* SiGe3C6 (space group Cm): HSE volume 10.5 Å³/atom
* Sc3SiC (space group Pm-3m): SevenNet-l3i5 (machine-learned potential) polycrystalline longitudinal elastic wave velocity vl 7.688 km/s, transverse acoustic velocity vT in polycrystalline form 4.329 km/s, θD from the mean sound velocity 551.9 K
* CaScSe2 (space group R-3m), at the lattice parameters of CaYSe2: DFT-LDA density of states within about 0.2 eV of the Fermi energy 0.582 states/eV per atom, mean carrier speed at the Fermi energy 3.941 10⁵ m/s
* Ga3AlSbAs3 (space group Amm2): r²SCAN (remark: without LO-TO splitting) highest-frequency Γ mode without LO–TO splitting 339 cm-1
* Sr2Mg3AsP7 (space group Cm): PET-OMAD-S (machine-learned potential) transverse acoustic velocity vT in polycrystalline form 3.326 km/s, θD from the mean sound velocity 398.5 K
* ordered Sc0.75Al0.25N (space group C2/m), +1.5% (001) biaxial strain: vdW-DF2 total energy per atom referenced to zero strain 5.619 meV atom⁻¹, mean in-plane stress (negative in compression) 5.301 GPa
* tetragonal BaPbO3 (space group I4/mcm), -2% (100) biaxial strain: HSE calculated minimum direct energy gap 0.425 eV
* Cu3BiTe4 (space group I4/mmm): GGA-PBEsol (remark: without LO-TO splitting) highest-frequency Γ mode without LO–TO splitting 198 cm-1
* CSi4 (space group Imm2): HSE calculated energy band gap 0.00 eV; vs experimental value: Si0.8C0.2 (alloy, amorphous): band gap = 2.0 eV (film, plasma-deposited from SiH4 and C2H4)
* Nb2Ni3RhAl6 (space group I4mm), external pressure of 20 GPa: optB86b-vdW density of states within about 0.4 eV of the Fermi energy 0.433 states/eV per atom
* Lu2YAlO6 (space group R-3): mTASK (remark: doubtful) harmonic mean of the directional hole effective masses 2.085 m_e
* NbMo2CN2 (space group Amm2): HISS+SOC calculated energy band gap 0.00 eV
* InNbO4 (space group Cmmm): DFT-LDA volume 12.1 Å³/atom; vs experimental value: InNbO4 (P2/c): volume = 11.96 Å³/atom (diffraction)
* Mg2ZnO3 (space group Cmcm): HSE calculated minimum direct energy gap 4.482 eV
* Sr2ScNbO6 (space group C2/m), [001]–[010] shear strain: +1.2%: r²SCAN lowest ω_opt(Γ) (< 0 if imaginary) 60.95 cm-1, mean electronic dielectric constant ε∞ 4.511, isotropically averaged refractive index n(λ → ∞) 2.124
* VPtO4 (space group I41md): MACE-MPA-0 (machine-learned potential) (remark: not the ground state) lowest ω_opt(Γ) (< 0 if imaginary) 130.0 cm-1
* BeAg2I4 (space group I-42m): GGA-PBEsol calculated energy band gap 2.37 eV
* Rh2In3 (space group P-3m1): r²SCAN (remark: without LO-TO splitting) highest-frequency Γ mode without LO–TO splitting 195 cm-1
* PtAl4Sn (space group P4/mmm): r²SCAN+rVV10 calculated energy band gap 0.00 eV
* Fe3MoAl2 (space group P3m1): HSE volume 13.7 Å³/atom
* ZnAu2F8 (space group C2/m): rVV10 (remark: doubtful) conduction-band effective mass 1.19 m_e
* Li2BeSi (space group F-43m): GGA-PBEsol formation energy -0.18 eV/atom
* La4InAgS8 (space group F-43m): HSE excess enthalpy over a mechanical mixture of F-43m La5AgS8 and F-43m In5AgS8 20.55 meV atom⁻¹
* MgHfSiO5 (space group Cc), at the lattice parameters of MgTiSiO5: r²SCAN mean nearest-neighbor separation 1.733 angstrom, mean distance d_avg of the 6 nearest atoms from the Hf site 2.042 angstrom